Experimentally, KAlO2 (cubic, Fd-3m) has a refractive index of 1.603 (single crystal, at 589 nm).
Task: estimate the r²SCAN+D3(BJ) result for KAlO2 (I-42d).
Answer: mean electronic dielectric constant ε∞ 2.592, long-wavelength refractive index n∞ averaged over polarisation directions 1.610 and refractive index difference ne − no -0.007

Q: What does rVV10 give for Sc2SiGeSe6 (R3, No. 146) (remark: doubtful: two programs disagree under rVV10)?
A: The hole conductivity effective mass (directional harmonic mean) is 0.535 mₑ.

Task: estimate the DFT-PBEsol result for TaVMoRh (F-43m).
Answer: ΔHf -0.23 eV/atom

Q: What does r²SCAN+rVV10 give for MoPt3 (I4/mmm, No. 139)?
A: The cell volume per atom is 15.0 Å3/atom.

Q: What does DFT-PBEsol give for Zn3GeN (Pm-3m)?
A: The ΔHf is 0.36 eV/atom.

As measured, unstrained As (α (A7), R-3m) has a = 3.76, c = 10.55 Å (hexagonal axes).
Task: estimate the r²SCAN+D3(BJ) result for gray arsenic (R-3m, No. 166) (-2% axial strain in the [11-20] direction) (remark: doubtful).
Answer: unit-cell edge length c 10.79 Å

Task: estimate the MACE-MPA-0 (machine-learned potential) result for Mg2HgZn3Te6 (P3m1, No. 156) (lattice parameters set to Cd2HgZn3Te6 values) (remark: without LO-TO splitting).
Answer: maximum zone-center phonon frequency (no LO-TO splitting) 257 1/cm

Measurements on unstrained InS (β, orthorhombic, Pnnm) find a band gap of 2.07 eV (indirect).
Task: estimate the DFT-HSE06 result for indium monosulfide (Pnnm, No. 58) ((100)-plane biaxial strain: -2.4%) (remark: doubtful: the result may owe much to the strain of another method's geometry).
Answer: calculated VBM–CBM gap 2.60 eV

Task: estimate the SCAN+rVV10 result for ZrTiZn4 (F-43m, No. 216).
Answer: calculated VBM–CBM gap 0.00 eV

Q: What does DFT-r2SCAN give for Al2PAs (P3m1) (on the lattice of Ga2PAs)?
A: The calculated minimum vertical band gap is 2.442 eV.

Q: What does DFT-r2SCAN give for InGaNAs (Pmc21, No. 26) (remark: without LO-TO splitting)?
A: The maximum zone-center phonon frequency (no LO-TO splitting) is 579 1/cm.

Task: estimate the DFT-HSE06 result for BaZnGa (P4/nmm).
Answer: calculated VBM–CBM gap 0.00 eV

Task: estimate the WC result for MoNb2N3 (P63/mmc, No. 194).
Answer: electronic DOS in a window of about ±0.4 eV centered on the Fermi energy 0.387 states/eV per atom

Q: What does DFT-PBEsol give for LiCd2GaTe4 (I-42m, No. 121) (at 6 gigapascals)?
A: The cell volume per atom is 27.9 Å3/atom.

Task: estimate the DFT-HSE06 result for NaZr2BiTe2 (R-3m) (at 3 GPa) (remark: without LO-TO splitting).
Answer: maximum zone-center phonon frequency (no LO-TO splitting) 210 1/cm

Task: estimate the PBEsol+D3(BJ) result for CuGa3As2Se2 (P-4m2, No. 115).
Answer: ΔHf -0.32 eV/atom

Q: What does PET-OMat-S (machine-learned potential) give for Zn3GeAl (P63mc, No. 186) (remark: without LO-TO splitting)?
A: The maximum zone-center phonon frequency (no LO-TO splitting) is 248 1/cm.

Q: What does DFT-r2SCAN give for Nb2S5 (Fdd2, No. 43)?
A: The long-wavelength refractive index n∞ averaged over polarisation directions is 2.222.

Q: What does optB86b-vdW give for ZrNbMoN3 (P-3m1)?
A: The ΔHf is -1.16 eV/atom.

Task: estimate the PET-OMat-S (machine-learned potential) result for Au4Si (I-42m, No. 121).
Answer: cell volume per atom 18.5 Å3/atom

Task: estimate the DFT-r2SCAN result for TiOsGa2 (F-43m, No. 216).
Answer: electronic DOS in a window of about ±0.2 eV centered on the Fermi energy 0.131 states/eV per atom

Q: What does DFT-HSE06 give for ZnSiAs2 (R3m) (+1% biaxial strain in the (11-20) plane)?
A: The cell volume per atom is 22.3 Å3/atom.

Task: estimate the DFT-r2SCAN result for RbLiCdO2 (P3m1).
Answer: electron effective mass 0.32 mₑ

Q: What does DFT-HSE06 give for titanium orthosilicate (I-4m2, No. 119)?
A: The calculated VBM–CBM gap is 3.72 eV.

Q: What does DFT-HSE06 give for Mg3Hg3Se5Te (P3m1, No. 156)?
A: The electron effective mass is 0.08 mₑ.

Q: What does HSE06+BSE give for KH3N3C3O3Cl (R3m, No. 160)?
A: The exciton binding energy (lowest direct state) is 3.658 eV, the energy of the first bright exciton is 4.583 eV and the index of refraction at 589 nm (excitons included) is 1.653.

Q: What does vdW-DF give for Y4PNS2 (P2/m)?
A: The electronic DOS in a window of about ±0.2 eV centered on the Fermi energy is 0.316 states/eV per atom.

Task: estimate the LAK result for ZrTa3B4 (Pmm2).
Answer: electronic DOS in a window of about ±0.2 eV centered on the Fermi energy 0.209 states/eV per atom

Q: What does DFT-HSE06 give for NaTiPoTe (R-3m, No. 166)?
A: The net magnetization is 0.25 Bohr magnetons per atom.

Q: What does DFT (LDA) give for VIr2Rh (P4/mmm, No. 123) (ε_biax = +2% in the (110) plane, all other strains zero)?
A: The electronic DOS in a window of about ±0.2 eV centered on the Fermi energy is 0.576 states/eV per atom, the Fermi-surface average of vF is 4.703 10⁵ m/s, the E_strain is 26.51 meV/atom and the mean in-plane stress σ∥ (positive = tensile) is 15.37 GPa.

In experiments on KBO2 (R-3c), the volume is 14.37 Å³/atom (diffraction).
Q: What does DFT-PBEsol give for KBO2 (C2/m)?
A: The cell volume per atom is 12.8 Å3/atom.

Task: estimate the r²SCAN+D3(BJ) result for RhCuAl4 (P3m1, No. 156).
Answer: cell volume per atom 14.4 Å3/atom